Simulation summary

Within PBE0@PBE, Li2BeSiO4 in C222_1 (-1% biaxial strain in the (001) plane) is found to have a theoretical bandgap energy of 8.44 eV.
Sc4AlN5 in R-3m was studied in MACE-MPA-0 (machine-learned potential) (remark: without LO-TO splitting), where its highest optical phonon frequency at Γ equals 670 cm-1.
GeTiO4 in Cmmm was studied in GGA-PBE, where its V/N equals 10.3 Å³ per atom.
RhNi2Ag in P3m1 was studied in GGA-PBEsol, where its DOS within ~0.2 eV of E_F equals 1.509 states/eV per atom, its mean magnitude of the group velocity on the Fermi surface equals 2.126 10⁵ m/s, its spin polarisation near the Fermi level equals -66.15 % and its largest on-site spin moment equals 0.840 μ_B.
NbSi7C8 in P3m1 was studied in GFN1-xTB (tight binding), where its V/N equals 11.6 Å³ per atom.
Within DFT-LDA, rock-salt NbC in Fm-3m (+1.6% biaxial strain in the (001) plane) is found to have a lowest Γ-point phonon frequency excluding acoustic modes (imaginary reported as negative) of 497.3 cm-1.
HfTaTiSi6 in P2 was studied in GGA-PBEsol, where its V/N equals 14.7 Å³ per atom.
KCuH3 in Pm-3m was studied in GGA-PBE (remark: doubtful), where its DOS within ~0.2 eV of E_F equals 0.147 states/eV per atom.
Within SevenNet-0 (machine-learned potential), Co2AgTi in P-6m2 is found to have an incompressibility of 139 GPa.
Within GGA-PBE, stannite Cu2MnSnSe4 (+1.8% shear strain between [001] and [100]) is found to have a DOS within ~0.2 eV of E_F of 0.191 states/eV per atom, a spin polarisation near the Fermi level of 8.76 % and a largest on-site spin moment of 4.572 μ_B.
LaBiAl2O6 in P4_2/mcm (-2% biaxial strain in the (001) plane) was studied in HSE06@PBE, where its theoretical smallest valence-to-conduction band gap at the same k-point equals 4.285 eV.
Cr3Fe3Ga2 in Amm2 was studied in GGA-PBEsol, where its V/N equals 11.7 Å³ per atom.
Within r²SCAN, NbSi2O6 in C222 is found to have a DOS within ~0.2 eV of E_F of 0.296 states/eV per atom.
Within CHGNet 0.3.0+D3(BJ) (machine-learned potential), GeBr4 in P21/c (+3% biaxial strain in the (001) plane) is found to have a V/N of 34.2 Å³ per atom. Experimentally, unstrained GeBr4 (P21/c) has a volume of 34.68 Å³/atom (93 K, diffraction).
Ti4HfCN4 in R3m (-0.75% biaxial strain in the (0001) plane) was studied in DFT-LDA, where its strain perpendicular to the (0001) plane equals 0.556 %.
Within GFN1-xTB (tight binding), NbW3S8 in Cmcm is found to have a DOS within ~0.4 eV of E_F of 0.383 states/eV per atom and a relative energy E_rel (reference: Pmm2 ordering) of 2.555 meV atom⁻¹.
GaAlB2N4 in P-6m2 was studied in PBE+D3(BJ), where its hole eff. mass (directional harmonic avg.) equals 0.549 mₑ.
Cu3CTe in Pmmm was studied in DFT-LDA, where its DOS within ~0.2 eV of E_F equals 0.595 states/eV per atom.
Within GGA-PBE, a sheet of Hf2N2IBr is found to have a mean nearest-neighbour (NN) spacing of 2.434 Å, a thickness excluding van der Waals radii of 6.767 Å, a lattice constant a of 3.679 Å and an I-site bond length averaged over the 6 nearest neighbours of 3.228 Å.
NbZr3Si4 in Pmmm was studied in GGA-PBEsol, where its E_form equals -0.58 eV atom⁻¹.
KSbV2O8 in R-3 was studied in WC, where its theoretical bandgap energy equals 2.52 eV.
Within GGA-PBEsol, Cd2AgSn2 in I4_1/amd is found to have a mass density of 7.893 g/cm3, a mean nearest-neighbour (NN) spacing of 2.847 Å, a lattice constant a of 4.496 Å, a unit cell dimension c of 23.74 Å and a Cd-site bond length averaged over the 12 nearest neighbours of 3.292 Å.
Sn3PtS6Se2 in Cm was studied in PET-MAD-S 1.6+D3(BJ) (machine-learned potential) (remark: without LO-TO splitting), where its highest optical phonon frequency at Γ equals 350 cm-1.
Within GGA-PBEsol, VMoN2 in P-6m2 (on the lattice of TiMoN2) is found to have a lowest Γ-point phonon frequency excluding acoustic modes (imaginary reported as negative) of 216.5 cm-1.